DFT results

As measured, Ag2GeS3 (Cmc21) has a volume of 22.06 Å³/atom (diffraction). PBEsol gives Ag₂GeS₃ (Cmc2₁, No. 36) a volume of 22 Å^3/atom.
MACE-MPA-0 (machine-learned potential) predicts that Pt₂Cu (I4/mmm, No. 139) has a volume of 14 Å^3/atom.
r2SCAN predicts that Y3GaO6 (Cmc21) (at 8 GPa) has a volume of 13 Å^3/atom.
PBEsol predicts that CrB-type ScSi (-2% uniaxial strain along [010]) has a volume of 17 Å^3/atom.
PET-OMAD-S (machine-learned potential) predicts that InGa₃Al₂P₆ (Pmm2, No. 25) has a volume of 21 Å^3/atom.
PBEsol gives MoNi₂Al (P4/mmm, No. 123) a volume of 12 Å^3/atom.
PBEsol gives SnSiGe₂ (P4̄m2, No. 115) a volume of 25 Å^3/atom.
r2SCAN gives Ba3MoO6 (C2/m) (-1% biaxial strain in the (010) plane) a volume of 17 Å^3/atom.